Computed values

r2SCAN run on iron trigallide [P42/mnm, no. 136], +2% biaxial strain in the (001) plane, other dimensions held finished: hole mass (harmonic mean over directions) = 1.691 m_e, energy relative to the unstrained cell = 10.37 meV/atom, mean in-plane stress, positive in tension = 5.293 GPa
PBEsol run on intermetallic Pd3Ni [C2/c, no. 15] finished: volume = 14 Å³/atom
PBEsol run on Li2PtF6 [P42/mnm], +3% biaxial strain in the (001) plane, other dimensions held finished: static permittivity = 7
PBEsol run on TaW4C5 [P-6m2], +4.5% biaxial strain in the (0001) plane finished: volume = 11 Å³/atom
PBE+D3(BJ) run on trigonal tellurium [P3121, no. 152], at 4.5 GPa finished: lattice constant a = 4.111 Å, lattice constant c = 5.944 Å, density = 7.308 g/cm³, mean distance to the nearest neighbour = 2.937 Å, shortest distance from Te to its first shell of neighbours = 2.937 Å, longest distance from Te to its first shell of neighbours = 2.937 Å; vs measured: Te (hexagonal-rhombohedral, P3121) at ambient pressure: density = 6.24 g/cm³ (293 K); Te (α (γSe type), P3121) at ambient pressure: a = 4.457, c = 5.926 Å (298 K)
PBEsol run on IrCuAl [P3m1], at 9 GPa finished: density of states within about 0.2 eV of the Fermi level = 0.435 states/eV per atom, mean Fermi velocity = 5.728 10⁵ m/s
PBEsol run on manganese zinc oxide MnZnO3 [R32, no. 155], +3% biaxial strain in the (0001) plane, other dimensions held finished: calculated band gap = 1.2 eV
PBE+D4 run on Ga4Te3Se [P-3m1, no. 164], P-3m1 order with 0% unlike pairs (remark: doubtful: it includes the strain energy of another functional's geometry) finished: energy relative to the P3m1 order = 0.572 meV/atom
PBEsol run on hafnium tantalum carbide Hf3TaC4 [P4/mmm, no. 123] finished: lowest optical phonon at the zone centre (negative if imaginary) = 114.8 cm⁻¹
CHGNet 0.3.0+D3(BJ) (machine-learned potential) run on calcium orthostannate [Pbam, no. 55] finished: volume = 13 Å³/atom; vs measured: volume = 13.02 Å³/atom (diffraction)
LDA run on Al2AsSb [P3m1, no. 156], +2% uniaxial strain along [1-100], other dimensions held (remark: without LO-TO splitting) finished: top optical phonon = 359 cm-1
PET-OMat-S (machine-learned potential) run on TiCr3O6 [R3], +3% shear strain between [1-100] and [0001] finished: energy relative to the unstrained cell = 2.852 meV/atom, shear stress = 2.927 GPa
PBEsol run on Ga2PAs [F-43m] finished: density = 4.771 g/cm³, mean distance to the nearest neighbour = 2.384 Å, lattice constant a = 11.10 Å
LDA run on intermetallic Ni3CuAl2 [P-6m2, no. 187] finished: volume = 11 Å³/atom
HSE06 run on scandium indium yttrium nitride Sc4In3YN8 [Pm, no. 6] finished: calculated band gap = 2.0 eV
r2SCAN run on CoNi2B3 [C2/m] finished: energy of formation = -0.3 eV/atom
PBEsol run on gold copper oxide AuCu3O2 [R-3m, no. 166] (remark: doubtful) finished: mean distance to the nearest neighbour = 1.888 Å, lattice constant a = 5.736 Å, lattice constant c = 8.726 Å, mean distance from the Au site to its 2 nearest neighbours = 2.089 Å
PBEsol run on barium lead titanium oxide BaPbTi2O6 [Pmm2, no. 25], +2% uniaxial strain along [001], other dimensions held (remark: doubtful) finished: mean electron mass = 0.71 m_e
PET-MAD-S 1.6 (machine-learned potential) run on Ti3WIrCu5 [Amm2], at 2 GPa finished: volume = 14 Å³/atom
rev-vdW-DF2 run on vanadium rhenium telluride VReTe4 [P-6m2, no. 187], on the lattice of MoReTe4 finished: mean distance to the nearest neighbour = 2.703 Å, mean distance from the V site to its 6 nearest neighbours = 2.705 Å
PW91 run on tungsten molybdenum nitride W3Mo5N8 [P-3m1, no. 164], at 12 GPa finished: density of states within about 0.4 eV of the Fermi level = 0.375 states/eV per atom
r2SCAN run on intermetallic NiPt [P-6m2, no. 187], +3.6% uniaxial strain along [0001], other dimensions held finished: calculated band gap = 0.0 eV; vs measured: unstrained Pt0.5Ni0.5 (alloy, disordered fcc, Fm-3m): band gap = 0 eV (a metal, no gap)
MACE-MPA-0 (machine-learned potential) run on zirconium nitride [P63/mmc, no. 194] finished: lowest optical phonon at the zone centre (negative if imaginary) = 115.6 cm⁻¹
PBE run on In4Ga3N6As [R3m, no. 160] (remark: doubtful) finished: density of states within about 0.4 eV of the Fermi level = 0.144 states/eV per atom